Simulation summary

TPSS run on beta-O (No. 166), under 1.5 GPa finished: net magnetic moment = 1.00 μB per atom
rVV10 run on C6H3I3 (No. 15) finished: mean electron effective mass = 0.75 electron masses
r2SCAN meta-GGA run on HfW2N (No. 129) finished: density of states within about 0.2 eV of the Fermi level = 0.442 states/eV per atom, shear modulus (Hill average) = 141.7 GPa, Young's modulus (Hill average) = 365.3 GPa, elastic constant C11 = 478.7 GPa, elastic constant C12 = 185.6 GPa, elastic constant C13 = 191.8 GPa
DFT-LDA run on PtPd6Cu (No. 123), in the PtPd6Au lattice finished: calculated band gap = 0.00 eV
r2SCAN+rVV10 run on Zr4TaN4 (No. 87) finished: density of states within about 0.2 eV of the Fermi level = 0.281 states/eV per atom
GGA-PBEsol run on SnSiGe2 (Pmm2) finished: shear modulus (Hill average) = 39.69 GPa, Young's modulus (Hill average) = 98.46 GPa, Poisson's ratio (Hill average) = 0.240, Vickers hardness (empirical estimate) = 5.993 GPa, longitudinal speed of sound in a polycrystal = 4.875 km/s, transverse speed of sound in a polycrystal = 2.850 km/s
optB88-vdW run on Sc3Sb2Te (C2/c) (remark: doubtful: it includes the strain energy of another functional's geometry) finished: energy relative to the Immm order = -0.173 meV/atom
HSE06 hybrid DFT run on In2AlGaS4 (No. 5) finished: calculated smallest direct gap = 1.294 eV
r2SCAN meta-GGA run on CuNiPt6 (No. 139) finished: density = 18.81 g/cm³, mean distance to the nearest neighbour = 2.648 Å, lattice constant a = 3.892 Å, lattice constant c = 15.07 Å, mean distance from the Cu site to its 12 nearest neighbours = 2.659 Å
optB88-vdW+SOC run on CoRu2Sb (No. 225), +1% (111) biaxial strain finished: density of states within about 0.2 eV of the Fermi level = 1.061 states/eV per atom, largest spin moment on one atom = 1.637 μB, largest orbital moment on one atom, in size = 0.135 μB
GGA-PBEsol run on Hf2MnCdC (No. 123) finished: formation energy = -0.33 eV per atom
r2SCAN meta-GGA run on CsCrS2 (Immm) finished: density = 3.333 g/cm³, mean distance to the nearest neighbour = 2.596 Å, lattice constant a = 5.823 Å, lattice constant b = 7.184 Å, lattice constant c = 11.86 Å, mean distance from the Cr site to its 4 nearest neighbours = 2.267 Å
DFT-LDA run on wurtz-kesterite Ag2FeSiS4, up-up-down-down spin configuration finished: density of states within about 0.4 eV of the Fermi level = 0.368 states/eV per atom, largest spin moment on one atom = 2.932 μB, energy relative to the parallel start = -14.98 meV per Fe atom
HSE06+D3(BJ) run on BaPbI (No. 166) finished: calculated band gap = 0.00 eV
GAM run on Pd2Cu13 (No. 2), +1.5% (001) biaxial strain finished: density of states within about 0.4 eV of the Fermi level = 0.308 states/eV per atom
GGA-PBEsol run on Zn2P2O7 (No. 14) finished: volume = 11.0 Å³ per atom [experiment: Zn2P2O7 (C2/c): volume 10.96 Å³/atom (diffraction)]
optB88-vdW run on Ti5Fe4Au (No. 123) finished: volume = 13.7 Å³ per atom
r2SCAN meta-GGA run on FrAgSnCl2F4 (No. 5), +1.6% (001) biaxial strain finished: energy relative to the unstrained cell = 1.190 meV/atom, mean in-plane stress, positive in tension = 0.469 GPa
GGA-PBEsol run on Rb3SbF6 (No. 146) (remark: doubtful) finished: hole mass (harmonic mean over directions) = 5.887 m_e
AM05 run on NaCuCdS2 (No. 156) (remark: doubtful: the gap is so narrow that the bands may be crossed or inverted) finished: calculated band gap = 0.09 eV
GGA-PBEsol run on Mg3TeSe2 (No. 71) finished: volume = 22.1 Å³ per atom
GGA-PBEsol run on Li2GeO3 (No. 36) finished: formation energy = -2.05 eV per atom
PET-OMat-S (machine-learned potential) run on BaZnBiH (P3m1) (remark: without LO-TO splitting) finished: highest zone-center phonon frequency = 1177 cm⁻¹
PET-MAD-S 1.6 (machine-learned potential) run on Ta2N (No. 162), -1.2% uniaxial deformation along [1-100] finished: energy relative to the unstrained cell = 1.475 meV/atom, uniaxial stress, positive in tension = -2.991 GPa
r2SCAN meta-GGA run on FeCoPt (No. 62) finished: formation energy = -0.13 eV per atom
HSE06 hybrid DFT run on In2Te (No. 63), under 1 GPa finished: volume = 30.0 Å³ per atom
GGA-PBEsol run on Rb2LiAuH6 (I4/mmm), +1% uniaxial strain along [100], other dimensions held finished: energy relative to the unstrained cell = 0.064 meV/atom, uniaxial stress, positive in tension = 0.318 GPa
GGA-PBEsol run on CsRb3P2Cl10 (Pmm2) finished: formation energy = -1.37 eV per atom
AM05 run on BaNiF6 (R-3m), +4.5% biaxial strain in the (0001) plane (remark: doubtful) finished: hole mass (harmonic mean over directions) = 6.590 m_e
M08-HX run on RbMgCrI6 (P312) finished: calculated band gap = 4.21 eV
DFT-LDA run on SnIn4Se7 (No. 164) finished: calculated band gap = 0.00 eV
r2SCAN meta-GGA run on HfFe5 (No. 216), -2% (001) biaxial strain finished: density of states within about 0.2 eV of the Fermi level = 0.371 states/eV per atom, spin polarisation near the Fermi level = -30.78 %, largest spin moment on one atom = 3.034 μB, orbital moment of the most magnetic element = 0.043 μB, energy relative to the unstrained cell = 10.56 meV/atom, mean in-plane stress, positive in tension = -6.543 GPa